Computed values

Q: What does r2SCAN give for AlB2-type ScB2 [P6/mmm]?
A: The volume is 10.1 Å³/atom.
As measured, it has a volume of 10.08 Å³/atom (diffraction).

Q: What does HSE06 give for In2BP3 [I-4m2] (-1% biaxial strain in the (001) plane)?
A: The calculated band gap is 1.07 eV.

Task: estimate the PET-OMAD-S (machine-learned potential) result for ordered CdS0.4Te0.6 [I-4m2].
Answer: formation energy -0.45 eV/atom

Task: estimate the AM05 result for C1 O1 Zr2 [R-3m] (+1% uniaxial strain along [0001], other dimensions held).
Answer: density of states within about 0.2 eV of the Fermi level 0.296 states/eV per atom, mean Fermi velocity 6.673 10⁵ m/s, energy relative to the unstrained cell 1.014 meV/atom and uniaxial stress, positive in tension 3.150 GPa

Q: What does HISS give for Sn2Ge3C [P3m1]?
A: The lowest optical phonon at the zone centre (negative if imaginary) is 51.38 cm⁻¹.

Q: What does r2SCAN give for Cs1 I3 Zn1 [Cmc21]?
A: The lattice constant a is 8.471 Å, the lattice constant b is 15.16 Å, the lattice constant c is 7.009 Å, the density is 4.273 g/cm³, the mean distance to the nearest neighbour is 2.879 Å and the shortest distance from Zn to its first shell of neighbours is 2.583 Å.

Q: What does r2SCAN give for Cd2 Pt3 Si1 [R-3m]?
A: The volume is 16.6 Å³/atom.

Task: estimate the PBEsol result for Pt2 Sc3 Sn3 [P-62m].
Answer: calculated band gap 0.00 eV

Q: What does PBEsol give for Pd2 W1 [Immm] (remark: without LO-TO splitting)?
A: The highest zone-center phonon frequency is 228 cm-1.

Task: estimate the HISS result for B6 Ti2 W1 [R-3m].
Answer: density of states within about 0.2 eV of the Fermi level 0.195 states/eV per atom

Task: estimate the HSE06 result for VFeP [P63/mmc] (remark: without LO-TO splitting).
Answer: highest zone-center phonon frequency 409 cm-1

Task: estimate the SevenNet-l3i5 (machine-learned potential) result for ordered In0.25Ga0.75Sb0.25As0.75 [Amm2].
Answer: lowest optical phonon at the zone centre (negative if imaginary) 51.49 cm⁻¹

Task: estimate the PBEsol result for Au1 Mn1 O2 [C2/m] (on the lattice of AgMnO2) (remark: without LO-TO splitting).
Answer: highest zone-center phonon frequency 590 cm-1

Task: estimate the r2SCAN result for O3 Sr2 Zn1 [Immm].
Answer: volume 15.0 Å³/atom

Q: What does HSE06 give for delafossite AgInO2 [R-3m] (+1.6% biaxial strain in the (11-20) plane)?
A: The calculated band gap is 1.52 eV.
Experiment gives unstrained AgInO2 (R-3m) a band gap of 2.0 eV.

Q: What does MACE-MPA-0 (machine-learned potential) give for Rh5 Ta3 [Cmmm] (+1.6% biaxial strain in the (001) plane, other dimensions held)?
A: The energy relative to the unstrained cell is 12.03 meV/atom and the mean in-plane stress, positive in tension is 7.485 GPa.